Computed values

Mg3Zn3Te5Se (P31m) by DFT (PBEsol) -> longitudinal sound speed in the polycrystalline material 3.732 km/s, transverse sound velocity vt of the polycrystalline aggregate 1.845 km/s, Debye temperature from elastic constants 199.6 K
cubic perovskite BaSnO3 by DFT (r2SCAN) -> longitudinal sound speed in the polycrystalline material 6.523 km/s, transverse sound velocity vt of the polycrystalline aggregate 3.836 km/s, Debye temperature from elastic constants 523.9 K [experiment: longitudinal speed of sound 6150 m/s (cubic, single crystal, 298 K, flux-grown), transverse speed of sound 3333 m/s (cubic perovskite), Debye temperature 522 K (cubic, ceramic, from elastic constants, about 95% dense, ultrasonic pulse-echo)]
K2TlBi3S6 (C2/m, No. 12) by DFT (PBEsol) (remark: doubtful: it relaxed to a cell whose proportions differ from the given one's by over 8%) -> longitudinal sound speed in the polycrystalline material 3.638 km/s, transverse sound velocity vt of the polycrystalline aggregate 2.057 km/s, Debye temperature from elastic constants 228.7 K
Sn3Si5Ge4 (P31m, No. 157) by MACE-MPA-0 (machine-learned potential) -> longitudinal sound speed in the polycrystalline material 4.980 km/s, transverse sound velocity vt of the polycrystalline aggregate 2.689 km/s, Debye temperature from elastic constants 306.0 K
Ga6AsN5 (P31m, No. 157) by PET-MAD-S 1.6 (machine-learned potential) -> longitudinal sound speed in the polycrystalline material 6.750 km/s, transverse sound velocity vt of the polycrystalline aggregate 3.830 km/s, Debye temperature from elastic constants 541.0 K
CdTe by DFT (PBE) -> longitudinal sound speed in the polycrystalline material 3.125 km/s, transverse sound velocity vt of the polycrystalline aggregate 1.575 km/s, Debye temperature from elastic constants 159.5 K [experiment: longitudinal speed of sound 3.4 km/s (zincblende, 300 K), transverse speed of sound 1.7 km/s (zincblende, 300 K), Debye temperature 162 K (cubic, 300 K)]
cubic HgTe (F-43m, No. 216) by DFT (PBEsol) (remark: doubtful) -> longitudinal sound speed in the polycrystalline material 2.699 km/s, transverse sound velocity vt of the polycrystalline aggregate 1.208 km/s, Debye temperature from elastic constants 124.5 K [experiment: longitudinal speed of sound 2.76 km/s (298 K), Debye temperature 141 K (sphalerite)]
In2Al2AsPSb2 (Pm) by PET-MAD-S 1.6 (machine-learned potential) -> longitudinal sound speed in the polycrystalline material 4.397 km/s, transverse sound velocity vt of the polycrystalline aggregate 2.393 km/s, Debye temperature from elastic constants 261.7 K
ordered Cd0.75Zn0.25Te0.25Se0.75 (R3m, No. 160) by DFT (PBEsol) -> longitudinal sound speed in the polycrystalline material 3.617 km/s, transverse sound velocity vt of the polycrystalline aggregate 1.663 km/s, Debye temperature from elastic constants 182.9 K
K2AlInTe4 (I-42m) by DFT (PBEsol) -> longitudinal sound speed in the polycrystalline material 2.800 km/s, transverse sound velocity vt of the polycrystalline aggregate 1.626 km/s, Debye temperature from elastic constants 169.0 K
In2Ga3BAl2P8 (Pm, No. 6) by PET-MAD-S 1.6 (machine-learned potential) -> longitudinal sound speed in the polycrystalline material 6.164 km/s, transverse sound velocity vt of the polycrystalline aggregate 3.551 km/s, Debye temperature from elastic constants 430.0 K
InN (F-43m) by DFT (PBE) (remark: doubtful) -> longitudinal sound speed in the polycrystalline material 5.263 km/s, transverse sound velocity vt of the polycrystalline aggregate 2.660 km/s, Debye temperature from elastic constants 351.6 K [experiment: InN (wurtzite, P63mc): Debye temperature 660 K (calorimetric, calorimetry)]
zinc-blende CdS (F-43m) by DFT (PBE) -> longitudinal sound speed in the polycrystalline material 4.096 km/s, transverse sound velocity vt of the polycrystalline aggregate 1.946 km/s, Debye temperature from elastic constants 219.7 K [experiment: CdS (P63mc): longitudinal speed of sound 4.25 km/s (single crystal, low temperature, resonant Brillouin scattering), Debye temperature 219 K; CdS (hexagonal, point group 6mm, P63mc): transverse speed of sound 1800 m/s, or 1.8 km/s (single crystal, shear mode)]
rock-salt ZnO (Fm-3m) by DFT (PBE) -> longitudinal sound speed in the polycrystalline material 6.117 km/s, transverse sound velocity vt of the polycrystalline aggregate 3.050 km/s, Debye temperature from elastic constants 469.6 K [experiment: ZnO (P63mc): longitudinal speed of sound 6340 m/s, transverse speed of sound 3 km/s, Debye temperature 415 K]
ordered Rb0.5K0.5Ba3 (P-6m2, No. 187) by DFT (PBEsol) -> longitudinal sound speed in the polycrystalline material 1.901 km/s, transverse sound velocity vt of the polycrystalline aggregate 1.017 km/s, Debye temperature from elastic constants 85.05 K
SnGeSi10 (Cm) by GFN1-xTB (tight binding) -> longitudinal sound speed in the polycrystalline material 6.948 km/s, transverse sound velocity vt of the polycrystalline aggregate 3.847 km/s, Debye temperature from elastic constants 449.8 K
IrRhZnGe (F-43m, No. 216) by PET-OMat-S (machine-learned potential) -> longitudinal sound speed in the polycrystalline material 4.451 km/s, transverse sound velocity vt of the polycrystalline aggregate 1.893 km/s, Debye temperature from elastic constants 263.7 K
Mg2Si (Fm-3m, No. 225) by PET-MAD-S 1.6 (machine-learned potential) -> longitudinal sound speed in the polycrystalline material 7.951 km/s, transverse sound velocity vt of the polycrystalline aggregate 4.957 km/s, Debye temperature from elastic constants 588.1 K [experiment: Debye temperature 570 K (from elastic constants, resonant ultrasound)]
AuGaAl (F-43m, No. 216) by PET-OMat-S (machine-learned potential) -> longitudinal sound speed in the polycrystalline material 3.464 km/s, transverse sound velocity vt of the polycrystalline aggregate 1.274 km/s, Debye temperature from elastic constants 161.3 K
ordered AlAs0.75P0.25 (Cm, No. 8) by PET-OMat-S (machine-learned potential) -> longitudinal sound speed in the polycrystalline material 6.135 km/s, transverse sound velocity vt of the polycrystalline aggregate 3.551 km/s, Debye temperature from elastic constants 413.6 K
Ge5C3 (P-43m, No. 215) by PET-OMat-S (machine-learned potential) -> longitudinal sound speed in the polycrystalline material 6.577 km/s, transverse sound velocity vt of the polycrystalline aggregate 3.973 km/s, Debye temperature from elastic constants 533.6 K
Sc2AlRu3 (P-3m1, No. 164) by DFT (PBE) -> longitudinal sound speed in the polycrystalline material 5.691 km/s, transverse sound velocity vt of the polycrystalline aggregate 2.892 km/s, Debye temperature from elastic constants 386.6 K
Nb3Ir (Pm-3n) by PET-OMat-S (machine-learned potential) -> longitudinal sound speed in the polycrystalline material 5.645 km/s, transverse sound velocity vt of the polycrystalline aggregate 3.094 km/s, Debye temperature from elastic constants 396.9 K [experiment: Debye temperature 377 K (A15)]
In3Ga2Al3P3N5 (Cm, No. 8) by PET-OMat-S (machine-learned potential) -> longitudinal sound speed in the polycrystalline material 6.168 km/s, transverse sound velocity vt of the polycrystalline aggregate 3.400 km/s, Debye temperature from elastic constants 446.4 K
Pt by EAM (force field) -> longitudinal sound speed in the polycrystalline material 3.776 km/s, transverse sound velocity vt of the polycrystalline aggregate 1.444 km/s, Debye temperature from elastic constants 194.7 K [experiment: longitudinal speed of sound 4.08 km/s (polycrystal), transverse speed of sound 1.67 km/s (polycrystal, 293 K), Debye temperature 235 K (from the heat capacity)]
K2AgInCl6 (Fm-3m, No. 225) by DFT (PBEsol) -> longitudinal sound speed in the polycrystalline material 3.823 km/s, transverse sound velocity vt of the polycrystalline aggregate 1.713 km/s, Debye temperature from elastic constants 191.9 K
ordered Cs0.25K0.75Br (Im-3m, No. 229) by DFT (PBE) -> longitudinal sound speed in the polycrystalline material 2.707 km/s, transverse sound velocity vt of the polycrystalline aggregate 1.475 km/s, Debye temperature from elastic constants 148.6 K
Al4PN3 (P-43m, No. 215) by DFT (PBEsol) -> longitudinal sound speed in the polycrystalline material 9.452 km/s, transverse sound velocity vt of the polycrystalline aggregate 5.279 km/s, Debye temperature from elastic constants 751.4 K
Sn2GeSi5 (P1) by PET-OMAD-S (machine-learned potential) -> longitudinal sound speed in the polycrystalline material 5.372 km/s, transverse sound velocity vt of the polycrystalline aggregate 2.978 km/s, Debye temperature from elastic constants 344.7 K
Ge3As4 (P-43m, No. 215) by DFT (PBE) -> longitudinal sound speed in the polycrystalline material 4.101 km/s, transverse sound velocity vt of the polycrystalline aggregate 2.357 km/s, Debye temperature from elastic constants 269.9 K
Sn2SiGe3 (Cm, No. 8) by PET-MAD-S 1.6 (machine-learned potential) -> longitudinal sound speed in the polycrystalline material 4.364 km/s, transverse sound velocity vt of the polycrystalline aggregate 2.453 km/s, Debye temperature from elastic constants 273.2 K
MnAuZn2 (P4/mmm, No. 123) by DFT (PBEsol) -> longitudinal sound speed in the polycrystalline material 4.197 km/s, transverse sound velocity vt of the polycrystalline aggregate 2.019 km/s, Debye temperature from elastic constants 279.5 K